Computed values

When Pd₆MoSi₆ (P6/mmm) is calculated with DFT-PBE, the calculated density is 7.681 g/cm3, the average nearest-neighbor distance is 2.497 Å, the lattice parameter a is 5.404 Å, the c-axis lattice parameter is 7.718 Å and the average distance from the Pd site to its 10 nearest neighbors is 2.630 Å.

When ZnO (P42/mnm) is calculated with PBE+D3(BJ), the calculated density is 5.361 g/cm3, the average nearest-neighbor distance is 1.951 Å, the lattice parameter a is 5.547 Å, the c-axis lattice parameter is 3.277 Å and the minimum distance from Zn to any other atom is 1.951 Å. Experiment gives ZnO (zincite, P63mc) a density of 5.66 g/cm³ (293 K).

When Hf₂ZrSiO₈ (Cmm2) is calculated with DFT-PBE, the calculated density is 7.245 g/cm3, the average nearest-neighbor distance is 1.935 Å, the lattice parameter a is 6.663 Å, the b-axis lattice constant is 6.667 Å, the c-axis lattice parameter is 6.236 Å and the average distance from the Zr site to its 6 nearest neighbors is 2.101 Å.

We ran DFT-PBE on LiBiTe₂ (R3̄m) and found that its calculated density is 6.519 g/cm3, its average nearest-neighbor distance is 3.080 Å, its lattice parameter a is 4.415 Å, its c-axis lattice parameter is 21.32 Å and its average distance from the Li site to its 6 nearest neighbors is 3.053 Å.

When NbAg (Cmmm) is calculated with DFT-PBEsol, the calculated density is 9.910 g/cm3, the average nearest-neighbor distance is 2.735 Å, the c-axis lattice parameter is 4.509 Å and the average distance from the Nb site to its 12 nearest neighbors is 2.892 Å.

When Ag₆Cl₅I (Cmmm) is calculated with DFT-PBEsol, the calculated density is 6.151 g/cm3, the average nearest-neighbor distance is 2.682 Å, the lattice parameter a is 5.598 Å, the b-axis lattice constant is 16.44 Å, the c-axis lattice parameter is 5.581 Å and the average distance from the Ag site to its 6 nearest neighbors is 2.777 Å.

When Be₂YN₂Cl (P6̄m2) is calculated with DFT-PBE, the calculated density is 3.965 g/cm3, the average nearest-neighbor distance is 2.013 Å, the lattice parameter a is 3.125 Å, the c-axis lattice parameter is 8.435 Å and the average distance from the Y site to its 6 nearest neighbors is 2.376 Å.

We ran DFT-PBE on ScZnTlC₂ (P4̄m2) and found that its calculated density is 6.471 g/cm3, its average nearest-neighbor distance is 2.305 Å, its lattice parameter a is 3.939 Å, its c-axis lattice parameter is 5.602 Å and its average distance from the Tl site to its 6 nearest neighbors is 2.705 Å.

When wurtzite CdSe (P63mc) (started as Cmc21) is calculated with DFT-r2SCAN, the calculated density is 5.492 g/cm3, the average nearest-neighbor distance is 2.657 Å, the lattice parameter a is 4.343 Å, the c-axis lattice parameter is 7.084 Å and the minimum distance from Cd to any other atom is 2.657 Å. In experiments on it, the density is 5.68 g/cm³ (hexagonal, class 6mm) and a = 6.05 Å.

We ran DFT-PBEsol on B20 RhGe (P213) and found that its calculated density is 10.25 g/cm3, its average nearest-neighbor distance is 2.460 Å, its lattice parameter a is 4.845 Å and its average distance from the Rh site to its 4 nearest neighbors is 2.484 Å. As measured, it has a = 4.862 Å. As measured, RhGe (Pnma) has a density of 9.7 g/cm³ (experimental, not X-ray).

We ran DFT-PBEsol on MoNiSi₄ (R3̄m) and found that its calculated density is 5.197 g/cm3, its average nearest-neighbor distance is 2.335 Å, its lattice parameter a is 3.692 Å, its c-axis lattice parameter is 21.67 Å and its average distance from the Mo site to its 8 nearest neighbors is 2.555 Å.

We ran DFT-r2SCAN on CuAu-ordered In₀.₅Ga₀.₅Sb (P4̄m2) and found that its calculated density is 5.560 g/cm3, its average nearest-neighbor distance is 2.718 Å, its lattice parameter a is 4.480 Å, its c-axis lattice parameter is 6.370 Å and its average distance from the Sb site to its 4 nearest neighbors is 2.750 Å.

When GeWO₅ (I4mm) is calculated with DFT-PBEsol, the calculated density is 4.934 g/cm3, the average nearest-neighbor distance is 1.808 Å, the lattice parameter a is 5.065 Å, the c-axis lattice parameter is 8.830 Å and the average distance from the Ge site to its 5 nearest neighbors is 1.813 Å.

When cubic SrNbO₃ is calculated with DFT-PBE, the calculated density is 5.664 g/cm3, the average nearest-neighbor distance is 2.199 Å, the lattice parameter a is 4.061 Å and the average distance from the Nb site to its 6 nearest neighbors is 2.031 Å. In the lab, it shows a = 4.02 Å (cubic perovskite).

When ScBi2TiO6 (R3) is calculated with DFT-PBEsol, the calculated density is 7.947 g/cm3, the average nearest-neighbor distance is 2.079 Å, the lattice parameter a is 5.748 Å, the c-axis lattice parameter is 13.29 Å and the average distance from the Ti site to its 6 nearest neighbors is 2.017 Å.

We ran DFT-PBEsol on lanthanum indate (Pm3̄m) and found that its calculated density is 7.144 g/cm3, its average nearest-neighbor distance is 2.233 Å, its lattice parameter a is 4.124 Å and its minimum distance from In to any other atom is 2.062 Å.

When tantalum dioxide (I4₁/a) is calculated with DFT-PBE, the calculated density is 9.922 g/cm3, the average nearest-neighbor distance is 1.982 Å, the lattice parameter a is 9.736 Å, the c-axis lattice parameter is 6.015 Å and the average distance from the Ta site to its 6 nearest neighbors is 2.070 Å. In the lab, TaO2 (tetragonal, P42/mnm) shows a density of 10 g/cm³ (298 K).

We ran DFT-PBEsol on α-molybdenum disilicide and found that its calculated density is 6.338 g/cm3, its average nearest-neighbor distance is 2.588 Å, its lattice parameter a is 3.192 Å, its c-axis lattice parameter is 7.825 Å and its minimum distance from Mo to any other atom is 2.600 Å. As measured, MoSi2 (I4/mmm) has a density of 6.3 g/cm³ (tetragonal C11, directly measured) and a = 3.2, c = 7.88 Å (tetragonal).

We ran DFT-PBEsol on IrCuAl₃ (P3m1) and found that its calculated density is 7.359 g/cm3, its average nearest-neighbor distance is 2.478 Å, its lattice parameter a is 4.176 Å, its c-axis lattice parameter is 5.031 Å and its average distance from the Ir site to its 11 nearest neighbors is 2.620 Å.

We ran DFT-PBEsol on HgZn₄Se₃Te₂ (R3m) and found that its calculated density is 6.155 g/cm3, its average nearest-neighbor distance is 2.511 Å, its lattice parameter a is 4.161 Å, its c-axis lattice parameter is 51.50 Å and its average distance from the Hg site to its 4 nearest neighbors is 2.749 Å.

When Hf₄CN₃ (Pm3̄m) is calculated with DFT-PBEsol, the calculated density is 13.82 g/cm3, the average nearest-neighbor distance is 2.259 Å, the lattice parameter a is 4.519 Å and the average distance from the Hf site to its 6 nearest neighbors is 2.259 Å.

We ran DFT-r2SCAN on lead iron tantalate (Fm3̄m) ((001)-layered antiferromagnetic order) and found that its calculated density is 9.695 g/cm3 and its average nearest-neighbor distance is 2.156 Å.

We ran PBE+D3(BJ) on Ti₃MoS₈ (P6̄m2) and found that its calculated density is 3.820 g/cm3, its average nearest-neighbor distance is 2.415 Å, its lattice parameter a is 3.259 Å, its c-axis lattice parameter is 23.44 Å and its average distance from the Ti site to its 6 nearest neighbors is 2.414 Å.

We ran DFT-PBEsol on GaAl₅P₆ (Cm) and found that its calculated density is 2.647 g/cm3, its average nearest-neighbor distance is 2.366 Å, its lattice parameter a is 16.84 Å, its b-axis lattice constant is 3.866 Å, its c-axis lattice parameter is 7.731 Å and its conventional unit cell angle β is 103.3 °.

When PbSrHf₂O₆ (Amm2) is calculated with DFT-PBE, the calculated density is 8.541 g/cm3, the average nearest-neighbor distance is 2.146 Å, the lattice parameter a is 8.314 Å, the b-axis lattice constant is 5.868 Å, the c-axis lattice parameter is 5.959 Å and the average distance from the Pb site to its 12 nearest neighbors is 2.992 Å.

We ran DFT-r2SCAN on In₃Al₃P₃Sb₂As (Amm2) and found that its calculated density is 4.452 g/cm3, its average nearest-neighbor distance is 2.509 Å, its lattice parameter a is 12.83 Å, its b-axis lattice constant is 8.346 Å and its c-axis lattice parameter is 11.66 Å.

We ran DFT-PBE on CoPtGeSi (Pm) and found that its calculated density is 10.37 g/cm3, its average nearest-neighbor distance is 2.353 Å, its lattice parameter a is 5.420 Å, its b-axis lattice constant is 3.456 Å, its c-axis lattice parameter is 6.065 Å and its conventional unit cell angle β is 90.74 °.

When IrNiSi₄ (R3̄m) is calculated with DFT-PBEsol, the calculated density is 7.087 g/cm3, the average nearest-neighbor distance is 2.363 Å, the lattice parameter a is 3.919 Å, the c-axis lattice parameter is 19.20 Å and the average distance from the Ir site to its 8 nearest neighbors is 2.432 Å.

We ran DFT-PBE on Hf2SiGe (Pmmm) and found that its calculated density is 10.36 g/cm3, its average nearest-neighbor distance is 2.729 Å, its lattice parameter a is 3.794 Å, its b-axis lattice constant is 3.925 Å, its c-axis lattice parameter is 4.929 Å and its average distance from the Hf site to its 12 nearest neighbors is 2.996 Å.

We ran PBE+D3(BJ) on ordered Ta₀.₅Nb₀.₅S₂ (P6̄m2) and found that its calculated density is 5.907 g/cm3, its average nearest-neighbor distance is 2.466 Å, its lattice parameter a is 3.302 Å, its c-axis lattice parameter is 11.97 Å and its average distance from the Nb site to its 6 nearest neighbors is 2.465 Å.

We ran DFT-PBE on hexagonal zinc telluride (P6₃mc) and found that its calculated density is 5.435 g/cm3, its average nearest-neighbor distance is 2.674 Å, its lattice parameter a is 4.358 Å, its c-axis lattice parameter is 7.170 Å and its average distance from the Zn site to its 4 nearest neighbors is 2.675 Å. In the lab, it shows a = 4.31, c = 7.09 Å (hexagonal high-temperature form, high-temperature form, above 430 C). In the lab, ZnTe (zincblende, F-43m) shows a density of 5.636 g/cm³.

When Mn₃InN (Pm3̄m) is calculated with DFT-PBEsol, the calculated density is 8.653 g/cm3, the average nearest-neighbor distance is 2.076 Å, the lattice parameter a is 3.834 Å and the average distance from the Mn site to its 2 nearest neighbors is 1.917 Å. Experiment gives Mn3InN (Pm-3m) a = 4.029 Å (295 K).